DFT results

- Hg<sub>2</sub>SeTe (space group P3m1), fixed Cd<sub>2</sub>SeTe cell: AM05 frequency of the lowest Γ-point optical mode (negative values denote imaginary frequencies) 19.89 cm^-1
- H<sub>4</sub>ScNF<sub>4</sub> (space group I4/mcm), at a pressure of 6 GPa: PBE+D3(BJ) (remark: doubtful) m<sub>h</sub>* (harmonic average over directions) 1.433 mₑ
- Al<sub>5</sub>InP<sub>6</sub> (space group Cm): PET-OMAD-S (machine-learned potential) V/N 21.2 Å3/atom
- Cu<sub>2</sub>CsI<sub>3</sub> (space group Cmcm): GGA-PBEsol ρ 5.109 g/cm³, mean distance to the closest neighbouring atom 2.802 Å, cell length a 11.37 Å, cell parameter along the b axis 13.65 Å, unit cell dimension c 5.365 Å, avg. 1NN shell distance (I site) 2.637 Å [measured: density = 5.01 g/cm³ (single crystal), a = 10.505, b = 13.147, c = 6.072 Å (diffraction, on the paper's own axes)]
- Al<sub>3</sub>Ge<sub>2</sub> (space group P4/mbm): GGA-PBE ΔH<sub>f</sub> 0.16 eV/atom
- Cd2ZnSeTe2 (space group P3m1), +0.75% biaxial strain in the (0001) plane: PET-OMAD-S (machine-learned potential) V/N 30.4 Å3/atom
- Ga<sub>4</sub>Mn (space group Im-3m): GGA-PBE (remark: doubtful: it includes the strain energy of another functional's geometry) ΔH<sub>f</sub> -0.18 eV/atom
- GePbO<sub>2</sub> (space group P4mm), at a pressure of 3 GPa: GGA-PBE computed E<sub>gap</sub> 0.52 eV
- westerveldite (FeAs): PET-OMat-S (machine-learned potential) (remark: not the ground state) V/N 13.4 Å3/atom [measured: volume = 13.82 Å³/atom (diffraction)]
- AuCuSn8 (space group C222), +1.5% shear strain between [100] and [001]: PET-OMat-S (machine-learned potential) E(ε) − E(0) 0.330 meV/atom, shear stress 0.284 GPa
- Na2TaNbO6 (space group R3), -1.5% biaxial strain in the (0001) plane: SevenNet-0+D3(BJ) (machine-learned potential) (remark: without LO-TO splitting) ω<sub>max</sub>(Γ) 924 cm^-1
- CoMnB<sub>2</sub> (space group Pmn2<sub>1</sub>), under uniaxial strain of +0.8% in the [100] direction: MACE-MPA-0 (machine-learned potential) V/N 7.7 Å3/atom
- hcp Au (space group P6<sub>3</sub>/mmc): EAM (force field) (remark: without LO-TO splitting) ω<sub>max</sub>(Γ) 114 cm^-1
- rocksalt TiN: LDA compression modulus 319 GPa [measured: bulk modulus = 277 GPa]
- Al<sub>7</sub>InN<sub>8</sub> (space group P3m1): HSE06@PBE computed E<sub>gap</sub> 2.60 eV
- PbMn<sub>4</sub>O<sub>8</sub> (space group C2/m): r²SCAN magnetic moment per atom 1.23 μB per atom
- Li<sub>3</sub>Au (space group Fm-3m): PBE+D3(BJ) V/N 14.3 Å3/atom [measured: volume = 15.64 Å³/atom (diffraction)]
- MnMgTe<sub>2</sub> (space group R3m): PET-OMat-S (machine-learned potential) (remark: not the ground state; without LO-TO splitting) ω<sub>max</sub>(Γ) 244 cm^-1
- SnMg<sub>4</sub>Ge (space group P4/mmm): r²SCAN ΔH<sub>f</sub> -0.27 eV/atom
- cubic PbHfO3 (space group Pm-3m): HSE computed minimum vertical band gap 3.521 eV [measured: PbHfO3 (perovskite, Pbam): band gap = 3.4 eV (optical measurement)]
- GaAlB2N4 (space group Cm), +1.2% biaxial strain in the (001) plane: PET-OMAD-S+D3(BJ) (machine-learned potential) E(ε) − E(0) 3.726 meV/atom, direction-averaged in-plane stress σ<sub>ip</sub> (positive for tension) 5.967 GPa
- SnBiSbTe4, sheet, +3% uniaxial strain in its plane, at right angles to a shortest lattice vector: GGA-PBE ionization potential 5.10 eV
- ZB InP, under uniaxial strain of -0.75% in the [110] direction: optB88-vdW computed E<sub>gap</sub> 0.25 eV [measured: unstrained InP (F-43m): band gap = 1.35 eV (300 K)]
- Ni<sub>4</sub>HoP<sub>2</sub> (space group P4<sub>2</sub>/mnm): GGA-PBE ΔH<sub>f</sub> -0.84 eV/atom